Simulation summary

When a (010)-oriented surface of NbLaBa2O6 in C2/m (d_slab = 12.3 Å) is calculated with HSE06, the calculated smallest direct gap is 3.647 eV.
When the (110) surface of zinc-blende CdS in F-43m (10.4 Å film) is calculated with PBEsol, the surface energy is 0.43 J/m2.
When SnSi4Ge5 in Cm is calculated with GFN1-xTB (tight binding), the calculated widest gap near the Fermi level is 0.282 eV and the calculated gap between filled and empty levels is 0.282 eV.
When a neutral Li vacancy (14-fold site) in alpha-LiH2N in I-4 (32-atom cell) is calculated with PBEsol, the mean outward shift of the defect site's first shell of neighbours is -0.111 Å and the largest shift of a host atom is 0.501 Å.
When a (110)-oriented surface of fluorite-type CoSi2 (d_slab = 5.6 Å) is calculated with PBEsol, the surface energy is 1.96 J/m2.
We ran r2SCAN+D3(BJ) on Al incorporated on the Si sublattice in rocksalt SiC in Fm-3m (with 12.5% aluminum) and found that its density of states within about 0.4 eV of the Fermi level is 0.172 states/eV per atom.
We ran PBEsol on a (100)-oriented surface of Mn2Sb in P4/nmm (d_slab = 5.8 Å) (remark: not the ground state) and found that its mean distance to the nearest neighbour is 2.562 Å, its distance between the film's outermost nuclei is 4.048 Å and its shortest distance between two atoms is 2.473 Å.
When NiCo2Ti3Si3 in Amm2 is calculated with PBE (remark: doubtful: it includes the strain energy of another functional's geometry), the formation energy is -0.75 eV/atom.
We ran PBEsol on the (10-10) surface of NiFe in R-3m (4.3 Å film) and found that its magnetic moment is 1.75 μB/atom.
We ran PBE on a (110)-oriented surface of GeSiO4 in C222_1 (d_slab = 15.2 Å) and found that its ionization potential is 8.24 eV.
We ran PBE+D4 on rocksalt CdO and found that its volume is 13.3 Å³/atom. As measured, it has a volume of 12.94 Å³/atom (diffraction).
We ran PBEsol on a neutral P vacancy in zinc-blende InP in F-43m (32-atom cell, In-rich) and found that its formation energy is 2.26 eV.
When LiNaS in F-43m is calculated with PBEsol, the calculated band gap is 2.95 eV.
We ran PET-MAD-S 1.6 (machine-learned potential) on a (0001)-oriented surface of hexagonal close-packed Mg (d_slab = 5.2 Å) and found that its surface energy is 0.64 J/m2. In experiments on Mg (P63/mmc), the mean surface energy is 0.79 J/m².
When NbCo3Li2O8 in R-3m is calculated with PBEsol, the calculated widest gap near the Fermi level is 0.711 eV and the calculated gap between filled and empty levels is 0.711 eV.
We ran MACE-MPA-0+D3(BJ) (machine-learned potential) on beta-PtI2 and found that its volume is 30.8 Å³/atom.